Calculated properties

Q: What does DFT (r2SCAN) give for A15 V3Si (Pm-3n)?
A: The cell volume per atom is 12.8 Å³ per atom.
Experiment gives it a volume of 13.30 Å³/atom (diffraction).

Task: estimate the SevenNet-0+D3(BJ) (machine-learned potential) result for ordered Ge0.25Si0.75O2 (#150) (P321 chemical order, 50% hetero-pairs).
Answer: cell volume per atom 16.1 Å³ per atom

Task: estimate the r2SCAN+SOC result for AgIn (#12) (+1.5% equibiaxial strain in (001)).
Answer: cell volume per atom 21.4 Å³ per atom

Task: estimate the rev-vdW-DF2 result for CdSn3O4 (P4mm).
Answer: cell volume per atom 18.0 Å³ per atom

Q: What does MACE-MPA-0 (machine-learned potential) give for ordered Zr0.5Ti0.5N (#123)?
A: The cell volume per atom is 11.1 Å³ per atom.

Q: What does PBE+U give for double perovskite Nd2NiRuO6?
A: The cell volume per atom is 12.3 Å³ per atom.

Task: estimate the MACE-MPA-0 (machine-learned potential) result for CaZnC2O6 (#148).
Answer: cell volume per atom 11.2 Å³ per atom

Task: estimate the PET-MAD-S 1.6 (machine-learned potential) result for RbClF2 (R-3m).
Answer: cell volume per atom 19.0 Å³ per atom

Q: What does DFT (PBEsol) give for CoTiAl (#107)?
A: The cell volume per atom is 13.3 Å³ per atom.

Task: estimate the DFT (PBE) result for ordered Al0.75In0.25As (#215).
Answer: cell volume per atom 24.9 Å³ per atom

Q: What does DFT (r2SCAN) give for HfMoO5 (I4mm) (at 7.5 GPa)?
A: The cell volume per atom is 18.0 Å³ per atom.

Q: What does GFN1-xTB (tight binding) give for wurtzite InN (P63mc) (+1% biaxial strain in the (0001) plane)?
A: The cell volume per atom is 17.6 Å³ per atom.
In experiments on unstrained InN (P63mc), the volume is 15.39 Å³/atom (diffraction).